First-principles data

- tetragonal Ba2ZrPbO6 in I4/m: r²SCAN electron band mass 0.38 m_e
- cubic Tl3NbSe4 in I-43m, on the lattice of Tl3VSe4: GGA-PBE nearest-neighbor distance averaged over all atoms 2.720 Å, average of the 4 shortest interatomic distances from the Nb site 2.414 Å
- MnCoPd2 in Pmmm: GGA-PBEsol magnetization M 0.00 μ_B/atom
- GeSi3 in R3m, +2% biaxial strain in the (0001) plane: PET-OMat-S (machine-learned potential) (remark: without LO-TO splitting) highest phonon wavenumber at q = 0 (without LO–TO splitting) 468 cm^-1 [measured: Si0.75Ge0.25 (diamond-type random alloy, Fd-3m): highest zone-centre phonon 502 cm⁻¹ (film, 300 K, Raman scattering)]
- CuFeCl4, sheet, -0.5% biaxial strain in its plane: GGA-PBE near-Fermi-level density of states (DOS, window half-width ≈ 0.2 eV) 0.577 states/eV per atom, near-E_F spin polarization -97.35 %, max. atomic spin moment m_s 3.796 μ_B, strain energy E_s 0.239 meV atom⁻¹, avg. in-plane σ_2D (tension > 0) -0.190 N/m
- Mo2S3Se, sheet, -0.5% biaxial strain in its plane: GGA-PBEsol nearest-neighbor distance averaged over all atoms 2.406 Å, thickness between the outermost atoms 3.283 Å, shortest Mo–neighbor distance in the first coordination shell 2.381 Å, first-shell Mo bond distance (max.) 2.514 Å
- hexagonal K5NaS3 in P-62m: PET-MAD-S 1.6+D3(BJ) (machine-learned potential) (remark: without LO-TO splitting) highest phonon wavenumber at q = 0 (without LO–TO splitting) 294 cm^-1
- corundum-type titanium(III) oxide: LDA (remark: doubtful) near-Fermi-level density of states (DOS, window half-width ≈ 0.2 eV) 0.393 states/eV per atom
- CsPbBr2Cl in P4/mmm, -1% biaxial strain in the (110) plane: LDA V/N 36.6 Å3/atom
- orthorhombic Sc2InN3 in Immm, +4.5% shear strain between [100] and [010]: PET-OMAD-S (machine-learned potential) (remark: without LO-TO splitting) highest phonon wavenumber at q = 0 (without LO–TO splitting) 544 cm^-1
- orthorhombic AgCuAs2S2 in Pmn2_1, -1.5% uniaxial strain along [100]: PBE+D3 near-Fermi-level density of states (DOS, window half-width ≈ 0.4 eV) 0.083 states/eV per atom, strain energy E_s 0.905 meV atom⁻¹, uniaxial stress σ (positive in tension) -0.928 GPa
- hexagonal tin in P6_3/mmc: r²SCAN V/N 35.3 Å3/atom [measured: Sn (I41/amd): volume 27.05 Å³/atom (diffraction)]
- Sn2Re2S7Se in Pm: r²SCAN+rVV10 (remark: doubtful: it includes the strain energy of another functional's geometry) E_form -0.26 eV/atom
- monoclinic SrAg4PbO4 in C2, +3% biaxial strain in the (010) plane, other dimensions held: GGA-PBE nearest-neighbor distance averaged over all atoms 2.160 Å, shortest Ag–neighbor distance in the first coordination shell 2.103 Å, first-shell Ag bond distance (max.) 2.136 Å
- trigonal HfTaVN3 in P3m1: r²SCAN (remark: doubtful: it includes the strain energy of another functional's geometry) E_form -1.36 eV/atom
- orthorhombic HfSiW2O10 in Pmm2, on the lattice of HfGeW2O10: GGA-PBEsol nearest-neighbor distance averaged over all atoms 1.821 Å, average of the 4 shortest interatomic distances from the Si site 1.784 Å
- VFeC in P3m1, -0.8% uniaxial strain along [0001]: GGA-PBEsol (remark: doubtful) magnetization M 0.34 μ_B/atom
- LaZnSn in Ima2, -1.6% uniaxial strain along [010]: GGA-PBEsol near-Fermi-level density of states (DOS, window half-width ≈ 0.2 eV) 0.649 states/eV per atom
- tetragonal RuIrO4 in P-42_1m, +3% biaxial strain in the (110) plane: r²SCAN (remark: doubtful) strain energy E_s 38.71 meV atom⁻¹
- monoclinic Ta3Nb3C2N4 in Cm: r²SCAN V/N 10.8 Å3/atom
- cubic cadmium telluride, -4.5% uniaxial strain along [111], other dimensions held: Stillinger-Weber (force field) strain energy E_s 11.63 meV atom⁻¹, uniaxial stress σ (positive in tension) -2.443 GPa
- RuNi2Co3 in P3m1: MACE-MPA-0 (machine-learned potential) bulk elastic modulus 205 GPa
- hexagonal beryllium in P6_3/mmc: rev-vdW-DF2 C33 369.4 GPa, C44 165.5 GPa, ν (Hill average) 0.057, polycrystalline longitudinal sound velocity 13.13 km/s, polycrystalline transverse sound velocity 8.998 km/s, Debye temperature (elastic) 1463 K [measured: C33 336.4 GPa (single crystal, 298 K, adiabatic), C44 154.9 GPa (hexagonal, single crystal), Poisson's ratio 0.08 (I-70-A optical grade), longitudinal speed of sound 12800 m/s, or 12.8 km/s (293 K), transverse speed of sound 8.71 km/s, Debye temperature 1000 K (hexagonal, mean characteristic temperature)]
- tetragonal ScIn2AlN4 in P-42m: GGA-PBE E_form -0.63 eV/atom